First-principles data

* rock-salt zinc monoxide in Fm-3m: PBEsol lattice parameter along the a axis 4.265 Å, density 6.967 g cm⁻³, average nearest-neighbour interatomic distance 2.132 Å, average distance between Zn and its 6 nearest neighbours 2.132 Å; vs experimental value: a = 4.275 Å (rocksalt, powder, 298 K, quenched to 1 bar, X-ray diffraction), density 6.91 g/cm³ (rock salt)
* Ga5AlN6 in Cm, P substituting for N (site 3 of 6), 1 in 18: LDA (remark: doubtful: it includes the strain energy of another functional's geometry) ΔE_sub 2.89 eV
* Ga4Al2As5Sb in Pm, germanium substitutional on antimony, 1-in-4 replacement: PET-MAD-S 1.6 (machine-learned potential) ΔE_sub 0.71 eV
* ordered BiSbSe1.5Te1.5 in Cm: HSE06@PBE computed lowest direct band-gap energy E_dir 0.502 eV
* HfScW2VMo in Cm: r2SCAN average distance between Mo and its 6 nearest neighbours 2.647 Å, average distance between V and its 6 nearest neighbours 2.651 Å
* ordered In0.5Ga0.5As0.5Sb0.5 in P3m1, (11-20) surface, 8.7 Å thick film: PBE computed lowest direct band-gap energy E_dir 0.886 eV
* Ti2PtNiSi2 in Pmn2_1: LDA density of states within about 0.4 eV of the Fermi energy 0.503 states/eV per atom
* PdTa2S3Se3 in Cm, 2D form, 2L: PBE+D3(BJ) (remark: doubtful) electron work function 5.45 eV
* Mg2AsH in P4/mmm, selenium substitutional on arsenic, 1-in-8 replacement: PBE (remark: doubtful: it includes the strain energy of another functional's geometry) ΔE_sub -0.85 eV
* Cu6Hg3As4S12 in R3, neutral Hg-on-As antisite (site 2 of 2), 25-atom cell, from the pure elements: PBEsol energy of formation 0.88 eV
* zinc-blende indium monobismuthide, (110) surface, 9.5 Å thick film: PBEsol valence band maximum below the vacuum level 4.17 eV
* In2GaAl3N6 in Cm: PBEsol lattice parameter along the a axis 11.91 Å, b-axis length 3.248 Å, c 7.796 Å, conventional-cell β 104.9 deg
* 4H-stannic sulfide, 2D form, 3L: HSE06 computed bandgap energy 2.18 eV; vs experimental value: bulk SnS2 (4-layer polytype, P63mc): band gap 2.22 eV (optical absorption)
* ScSb3Se2Te4 in Pm, 2D form, 1-layer: rev-vdW-DF2 hole effective mass (harmonic mean over directions) 0.863 m₀
* RuNi2Al3 in Cmmm: r2SCAN density of states within about 0.2 eV of the Fermi energy 0.443 states/eV per atom
* ordered Hf0.5Zr0.5N in P4/mmm, (110) surface, 9.1 Å thick film: PBE surface formation energy 1.46 J/m^2
* BaCaW2O8 in I-4, In substituting for Ca, 1 in 4: HSEsol computed maximum gap around the Fermi energy 2.382 eV, computed energy gap between occupied and unoccupied states 1.026 eV, net magnetic moment of the simulation cell (spin only) 1 μB, largest on-site spin moment 0.321 μB
* Lu2Zr2O7 pyrochlore: PW91 (remark: doubtful: it includes the strain energy of another functional's geometry) formation enthalpy -3.52 eV atom⁻¹
* Hg2ZnTe3 in Imm2, (010) surface, 6.9 Å thick film: rSCAN valence band maximum below the vacuum level 5.26 eV
* NaGeI3 in P2_1/m, 2D form, 2L: PBE0@PBE EA 2.72 eV
* ordered Cd0.5Hg0.5S0.5Te0.5 in R3m, silver substitutional on cadmium, 1-in-7 replacement: PBEsol (remark: doubtful) net magnetic moment of the simulation cell (spin only) 0.187 μB, largest on-site spin moment 0.018 μB
* MoSeTe in Pm: PBE+D3(BJ) volume 22.1 Å³/atom
* ordered In0.5Ga0.5S in R3m: PBE+D3(BJ) me* 0.16 m₀
* ε-dititanium nitride, (001) surface, 6.1 Å thick film: r2SCAN density of states within about 0.2 eV of the Fermi energy 0.943 states/eV per atom
* TaAsO5 in Pnma, neutral arsenic antisite on the tantalum site, 28 atoms per supercell, pure elements as reference: PBE (remark: doubtful) energy of formation 8.10 eV
* Al3PN2 in Cmc2_1, (110) surface, 15.1 Å thick film: PBE EA 3.30 eV
* CdO in Fm-3m: r2SCAN lattice parameter along the a axis 4.724 Å; vs experimental value: a = 4.71 Å (NaCl type)
* ordered Hf0.5Ti0.5O2 in P2_1/m: PBEsol (remark: doubtful: it includes the strain energy of another functional's geometry) formation enthalpy -3.23 eV atom⁻¹; vs experimental value: HfTiO4 (orthorhombic alpha-PbO2 type, disordered, Pbcn): formation enthalpy -2034 kJ/mol (powder, 298 K, oxide-melt solution calorimetry with tabulated oxide enthalpies)
* KO3Br in R3m, (11-20) surface, 9.1 Å film: PBE average nearest-neighbour interatomic distance 1.913 Å, height difference between the highest and lowest nuclei in the film 7.928 Å, shortest interatomic distance 1.686 Å
* Ca3GeS in Pm-3m: SevenNet-0 (machine-learned potential) bulk modulus K 52 GPa
* ordered CdSe0.5Te0.5 in Pmn2_1: r2SCAN formation enthalpy -0.64 eV atom⁻¹
* ordered ZrSe1.5S1.5 in Pm, 2D form, 1-layer: PET-OMat-S+D3(BJ) (machine-learned potential) cleaving energy 0.39 J/m^2